DFT results

trigonal HfZrSnTe6 (space group P3m1, trigonal) / optPBE-vdW / volume 33.1 A^3/atom
rhombohedral ZrMo2N3 (space group R32, rhombohedral) / rev-vdW-DF2 (remark: doubtful: it includes the strain energy of another functional's geometry) / formation enthalpy -0.92 eV per atom
rhombohedral SrAl2TiO6 (space group R-3, rhombohedral) / PET-OMat-S (machine-learned potential) (remark: without LO-TO splitting) / maximum zone-center phonon frequency (no LO-TO splitting) 644 1/cm
cubic potassium cesium antimonide, (001) biaxial strain, ε = -3% / r2SCAN / strain energy 6.298 meV/atom / mean in-plane stress (negative in compression) -0.835 GPa
orthorhombic SrCuYS3 (space group Cmcm, orthorhombic) / mTASK / calculated smallest valence-to-conduction band gap at the same k-point 2.544 eV
chalcopyrite AgGaS2 (space group I-42d), -1.2% uniaxial strain along [110] / r2SCAN / strain energy 0.624 meV/atom / uniaxial stress σ (positive in tension) -0.774 GPa
tetragonal SrAg3Ga (space group I4mm, tetragonal) / PBEsol / bulk modulus B_0 66 GPa
rhombohedral ZnAlBiTe (space group R3m, rhombohedral) / r2SCAN / hole eff. mass (directional harmonic avg.) 0.104 mₑ
monoclinic FePTe (space group P2_1/c, monoclinic) / PBEsol+DMFT / maximum dynamically screened moment of a d shell in the paramagnetic state 0.037 Bohr magnetons / max. instantaneous d moment 1.574 Bohr magnetons
orthorhombic Ba4SSe3 (space group Cmmm, orthorhombic) / PET-OMAD-S+D3(BJ) (machine-learned potential) (remark: without LO-TO splitting) / maximum zone-center phonon frequency (no LO-TO splitting) 179 1/cm
hexagonal LaIrNi (space group P-6m2, hexagonal) / GAM / volume 21.1 A^3/atom
SiBr3 (space group R-3), at 4 GPa / r2SCANh / calculated VBM–CBM gap 5.07 eV
trigonal La3N2S (space group P-3m1, trigonal) / r2SCAN / volume 20.8 A^3/atom
trigonal In2GaP3 (space group P3m1, trigonal), (0001) biaxial strain, ε = -2.25% / PBEsol / strain energy 11.62 meV/atom / mean in-plane stress (negative in compression) -3.549 GPa
tetragonal aluminum nitride (space group P4_2/mnm, tetragonal) / HSE06 / calculated smallest valence-to-conduction band gap at the same k-point 5.251 eV [experiment: AlN (F-43m): smallest direct gap 5.93 eV (film, spectroscopic ellipsometry)]
rhombohedral InSb3SeTe5 (space group R3m, rhombohedral) / vdW-DF2 / calculated smallest valence-to-conduction band gap at the same k-point 0.279 eV
TiSnO4 (space group I41md) / LDA / volume 11.1 A^3/atom
chalcopyrite InGaP2 (space group I-42d) / MACE-MPA-0 (machine-learned potential) / formation enthalpy -0.32 eV per atom
BeCuAgGeS4 (space group I-4) / LDA / volume 17.6 A^3/atom
Ba4Zn2Sb3P (space group Cm), on the lattice of Ba4Zn2As3P / HSE06 / calculated VBM–CBM gap 0.73 eV
hexagonal KGaSn (space group P6_3/mmc, hexagonal) / r2SCAN (remark: doubtful: the gap is so narrow that the bands may be inverted) / hole eff. mass (directional harmonic avg.) 0.046 mₑ
trigonal TiSn3SSe7 (space group P3m1, trigonal) / HSE06+D3(BJ) / calculated VBM–CBM gap 0.60 eV
tetragonal Cs4BaSr3Bi4 (space group I-42m, tetragonal), (001) biaxial strain, ε = -1.6% / PBEsol+D3(BJ) / calculated smallest valence-to-conduction band gap at the same k-point 0.645 eV
hexagonal Sn2PbSi (space group P-6m2, hexagonal), -3% uniaxial deformation along [0001] / r2SCAN / strain energy 7.878 meV/atom / uniaxial stress σ (positive in tension) -2.726 GPa
ZrPtNi4 (space group F-43m) / rSCAN / density of states N(E) averaged over approximately E_F ± 0.2 eV 0.947 states/eV per atom
GeSi7 (space group Pmm2) / PBEsol on HSE06 bands + SOC / direction-averaged μ_e at 300 K 781.1 cm²/(V s) / 300 K hole mobility μ_p, avg. over crystal directions 725.7 cm²/(V s)
monoclinic CsInS2 (space group C2/c, monoclinic) / PBEsol / ε(0) 8.2
Cu2HgPbS4 (space group I-42m) / r2SCAN / calculated density 6.200 g/cm3 / mean nearest-neighbour distance 2.371 Å / a-axis length 5.628 Å / c-axis lattice parameter 11.21 Å / mean distance d_avg of the 4 nearest atoms from the Pb site 2.605 Å
orthorhombic Y2NiSi (space group Amm2, orthorhombic) / HSE06 / volume 21.4 A^3/atom
trigonal B3N2P (space group P3m1, trigonal) / LDA / density of states N(E) averaged over approximately E_F ± 0.2 eV 0.034 states/eV per atom
Al6P5As (space group P-4m2) / SOGGA11 (remark: doubtful) / conduction-band effective mass 0.28 mₑ
rhombohedral In4GaPSb4 (space group R3m, rhombohedral) / r2SCAN / formation enthalpy -0.18 eV per atom